Computed values

| Formula | Space group | Case | Functional | Remark | Result | measured |
|---|---|---|---|---|---|---|
| rhombohedral IrB4 | R-3m | - | hybrid DFT (HSE06) | - | E_f 0.1 eV per atom | - |
| tetragonal Zr2PdSb3 | P-4m2 | - | MS-PBEl | - | average DOS within approximately ±0.2 eV of the Fermi level 0.529 states/eV per atom | - |
| α-PbO2-type GeO2 | Pbcn | -1.5% biaxial strain in the (001) plane | DFT (PBEsol) | without LO-TO splitting | highest optical phonon frequency at Γ 812 cm-1 | unstrained GeO2 (rutile-type, P42/mnm): highest zone-centre phonon 873 cm⁻¹ (300 K, micro-Raman spectroscopy) |
| orthorhombic BeCdO2 | Pmn21 | - | r2SCAN+D3(BJ) | without LO-TO splitting | highest optical phonon frequency at Γ 862 cm-1 | - |
| tetragonal GaBP2 | P-4m2 | uniaxially strained by +1% along [001], zero transverse strain | DFT (r2SCAN) | - | E(ε) − E(0) 1.134 meV per atom; uniaxial stress (tension positive) 2.378 GPa | - |
| SnPt3S4Se2Te2 | Cm | - | HSE06+D3(BJ) | - | calculated band-gap energy 0.5 eV | - |
| monoclinic Pd4AuSn | C2/m | - | SevenNet-0 (machine-learned potential) | - | softest optical mode frequency at q = 0 (negative if unstable) 65.59 cm-1 | - |
| trigonal Lu2N | P-3m1 | keeping the Y2N lattice | DFT (r2SCAN) | - | average DOS within approximately ±0.2 eV of the Fermi level 0.908 states/eV per atom; avg. Fermi velocity vF 2.962 10⁵ m/s; directionally averaged bare plasma frequency 3.312 eV; ħω_p,ab 3.447 eV; ħω_p,c 3.026 eV; directionally averaged resistivity–mean free path product 15.07 10⁻¹⁶ Ω m² | - |
| monoclinic ordered In0.5Al0.5P0.25As0.75 | Cm | - | DFT (r2SCAN) | - | lattice parameter along the a axis 13.70 Å; unit-cell edge length b 4.115 Å; unit cell dimension c 7.153 Å; mass density 4.513 g/cm³; average nearest-neighbor distance 2.471 Å; β (conventional cell) 100.0 deg | - |
| As3S3O2 | I4/mmm | - | rVV10 | - | softest optical mode frequency at q = 0 (negative if unstable) -242.5 cm-1 | - |
| SrAl2C2 | P-3m1 | - | sX-LDA | - | calculated lowest direct bandgap 1.653 eV; directional harmonic mean hole mass ⟨1/mh*⟩⁻¹ 0.430 m_0 | - |
| trigonal CoBi2O6 | P-31m | +1.6% axial strain in the [0001] direction | LDA+U | - | total magnetic moment per atom 0.3 μ_B/atom | - |
| rhombohedral ordered Al0.75Ga0.25Sb0.75P0.25 | R3m | - | TASK | - | electron effective mass m* 0.16 m_0 | - |
| orthorhombic Mo2CoB2 | Immm | +1% (001) biaxial strain | DFT (PBEsol) | - | cell volume per atom 10 Å³ per atom | - |
| MgZr2Ti | P4/mmm | - | DFT (PBEsol) | - | softest optical mode frequency at q = 0 (negative if unstable) 111.1 cm-1; ρab (phonon-limited, 300 K) 35.94 uOhm cm; phonon-induced electrical resistivity in the c direction at 300 K 54.66 uOhm cm; electron-phonon coupling constant λ 0.563; electron MFP at 300 K 3.779 nm | - |
| body-centered cubic molybdenum | - | +0.5% axial strain in the [110] direction | hybrid DFT (HSE06) | - | average DOS within approximately ±0.2 eV of the Fermi level 0.443 states/eV per atom; avg. Fermi velocity vF 9.687 10⁵ m/s | - |
| LiMoOsIn | F-43m | - | PET-MAD-S 1.6 (machine-learned potential) | without LO-TO splitting | highest optical phonon frequency at Γ 391 cm-1 | - |
| ZnMoO4 | I41/a | at 8 GPa | DFT (r2SCAN) | - | cell volume per atom 10 Å³ per atom | ZnMoO4 (P-1) at ambient pressure: volume 14.27 Å³/atom (diffraction) |
| cubic TiAu3 | Pm-3m | - | EAM (force field) | without LO-TO splitting | highest optical phonon frequency at Γ 189 cm-1 | - |
| tetragonal Cs2SrF4 | I4/mmm | +0.5% (001) biaxial strain | HISS+SOC | without LO-TO splitting | highest optical phonon frequency at Γ 352 cm-1 | - |
| orthorhombic Cu2SiS3 | Cmc21 | -3% biaxial strain parallel to (001), zero out-of-plane strain | DFT (r2SCAN) | - | softest optical mode frequency at q = 0 (negative if unstable) 70.46 cm-1 | - |
| beta-vanadium pentoxide | - | -1.2% (001) biaxial strain | DD-r2SCANH | - | calculated lowest direct bandgap 3.483 eV | unstrained V2O5 (Pmmn): smallest direct gap 2.3 eV (powder, diffuse reflectance) |
| orthorhombic TaMo5 | Cmmm | at a pressure of 5 GPa | EAM (force field) | - | softest optical mode frequency at q = 0 (negative if unstable) 144.6 cm-1 | - |
| trigonal Hf2TiS6 | P-3m1 | - | vdW-DF3-opt1 | - | cell volume per atom 21 Å³ per atom | - |